First-principles data

| Formula | Space group | Case | Functional | Remark | Result | lab value |
|---|---|---|---|---|---|---|
| ε-FeSi | - | - | PBE | - | lattice parameter along the a axis 4.464 Å; crystallographic density Dx 6.267 g/cc; mean nearest-neighbour distance 2.286 Å | a = 4.48 Å (fersilicite), density 6.18 g/cm³ |
| NiSi2 | Fm-3m, no. 225 | under biaxial strain of +3% in the (111) plane | r2SCAN | doubtful | strain-induced change in total energy 21.58 meV per atom | - |
| PY | Fm-3m, no. 225 | - | revTPSS | - | density of states within about 0.2 eV of the Fermi energy 0.109 states/eV per atom | - |
| K3Mn2O4 | Fddd, no. 70 | - | PBE+U | - | highest spin moment of any atom 4.300 μB | - |
| Bi2FeO6Ru | R3, no. 146 | +3.6% uniaxial deformation along [0001] | r2SCAN | - | theoretical bandgap energy 0.00 eV | - |
| SSe6Sn4Te | Pm, no. 6 | - | LDA | doubtful: it includes the strain energy of another functional's geometry | heat of formation -0.30 eV per atom | - |
| SnCrMnO4 | P212121 | - | PBE+U | - | volume per atom 13.6 Å³/atom | - |
| F3FeNa | Cmcm, no. 63 | under biaxial strain of +1.5% in the (010) plane | MACE-MPA-0 (machine-learned potential) | - | strain-induced change in total energy 1.641 meV per atom; average in-plane stress (tensile positive) 1.354 GPa | - |
| KF | Fm-3m | - | PBEsol | - | lattice parameter along the a axis 5.299 Å; crystallographic density Dx 2.594 g/cc; mean nearest-neighbour distance 2.649 Å | a = 5.35 Å (single crystal), density 2.5 g/cm³ (given as relative density) |
| Sr2Bi2Te5 | P-3m1 | - | rVV10 | - | frequency of the lowest Γ-point optical mode (negative values denote imaginary frequencies) -33.05 cm⁻¹ | - |
| PdCu2Sn | P-6m2 | - | r2SCAN | - | volume per atom 16.8 Å³/atom | - |
| Ga3NO3 | P63/m, no. 176 | under biaxial strain of -0.5% in the (0001) plane | HSE06@PBE | - | theoretical minimum direct band gap 1.502 eV | - |
| MnTe | P63/mmc, no. 194 | -1% uniaxial deformation along [11-20] | TPSS | not the ground state | theoretical bandgap energy 0.00 eV | MnTe (P63/mmc): band gap 1.3 eV (roughly, an indirect gap, at liquid-helium temperature, on a bulk sample) |
| Ni5PtSi3 | Amm2, no. 38 | under biaxial strain of -1.2% in the (001) plane | PET-OMat-S (machine-learned potential) | doubtful: it relaxed to a cell whose proportions differ from the given one's by over 8% | volume per atom 11.9 Å³/atom | - |
| O3PbSe | P21/m, no. 11 | - | rVV10 | - | lattice parameter along the a axis 4.535 Å; b lattice parameter 5.611 Å; c 6.698 Å; crystallographic density Dx 6.800 g/cc; mean nearest-neighbour distance 1.905 Å; conventional unit cell angle β 106.7 ° | a = 4.544, b = 5.514, c = 6.634 Å (single crystal, single-crystal X-ray diffraction, on the paper's own axes), density 7 g/cm³ (monoclinic, 298 K) |
| MoSe2Te2W | Pm, no. 6 | +1% uniaxial deformation along [100] | rev-vdW-DF2 | - | largest Se–ligand distance in the first coordination shell 2.689 Å; mean ε_trans -0.318 % | - |
| cubic perovskite CsCdF3 | Pm-3m | - | r2SCAN | - | heat of formation -2.73 eV per atom | - |
| Cr3Si-type AlMo3 | - | - | PBEsol | - | volume per atom 14.9 Å³/atom | - |
| LaNi2SiSn | I4mm, no. 107 | - | PET-OMat-S (machine-learned potential) | - | frequency of the lowest Γ-point optical mode (negative values denote imaginary frequencies) 26.92 cm⁻¹ | - |
| Br5Cs2IPb2 | Cmmm, no. 65 | under biaxial strain of +1.6% in the (010) plane, other dimensions fixed | LDA | - | strain-induced change in total energy 3.813 meV per atom; average in-plane stress (tensile positive) 0.918 GPa | - |
| WC-type MoN | P-6m2 | +1% uniaxial strain along [1-100] | PBEsol | - | theoretical bandgap energy 0.00 eV | unstrained MoN (P63mc): band gap 0 eV (a metal, no gap) |
| TiCr3N4 | Pm-3m | - | AM05 | - | density of states within about 0.2 eV of the Fermi energy 0.818 states/eV per atom; spin polarization near the Fermi level 49.40 %; highest spin moment of any atom 2.248 μB | - |
| face-centered cubic Cu | - | - | LDA | - | crystallographic density Dx 9.617 g/cc; mean nearest-neighbour distance 2.494 Å; lattice parameter along the a axis 3.527 Å; minimum distance from Cu to any other atom 2.494 Å | density 8.92 g/cm³ (cubic, 293 K), a = 3.615 Å (fcc, precise measurement) |
| LiSrTiH6 | F-43m | - | PET-OMat-S+D3(BJ) (machine-learned potential) | - | G_VRH 22.49 GPa; E_VRH 56.17 GPa; elastic tensor component C11 69.02 GPa; elastic tensor component C12 21.39 GPa; elastic tensor component C44 21.65 GPa | - |
| double perovskite Ba2IrLaO6 | R-3, no. 148 | under biaxial strain of +1.2% in the (0001) plane | PBE | - | density of states within about 0.2 eV of the Fermi energy 0.363 states/eV per atom; spin polarization near the Fermi level -96.72 %; highest spin moment of any atom 0.870 μB; strain-induced change in total energy 2.204 meV per atom; average in-plane stress (tensile positive) 1.934 GPa | - |
| tetragonal GeO2 | - | under biaxial strain of +2% in the (001) plane | PBE | doubtful | ε∞ (isotropic average) 4.646; mean long-wavelength refractive index 2.155 | unstrained GeO2 (P42/mnm): electronic permittivity 4.1 (in the basal plane); unstrained GeO2 (crystalline, 6-coordinated Ge, P42/mnm): refractive index 2.016 (at 589 nm, mean over crystal directions if anisotropic) |
| ilmenite-type MgO3Ti | - | - | PBEsol | doubtful | harmonic average of the effective mass of holes over crystal directions 2.356 m0 | - |
| Al2CGeMg | P3m1, no. 156 | 3 GPa | PBEsol | - | volume per atom 14.8 Å³/atom | - |
| luzonite-type AlAs4Ga3 | - | under biaxial strain of +2.4% in the (001) plane | r2SCAN | - | harmonic average of the effective mass of holes over crystal directions 0.133 m0; strain-induced change in total energy 9.526 meV per atom; average in-plane stress (tensile positive) 2.722 GPa | - |
| NaORb | P4/nmm, no. 129 | - | PBE+D3(BJ) | - | theoretical bandgap energy 0.89 eV | - |
| C3Ge3PbSi5 | Cm, no. 8 | - | LAK | doubtful: it includes the strain energy of another functional's geometry | heat of formation 0.35 eV per atom | - |
| GeS4Si | I-4, no. 82 | +2.4% uniaxial deformation along [110] | HSE06 | - | theoretical bandgap energy 3.59 eV | - |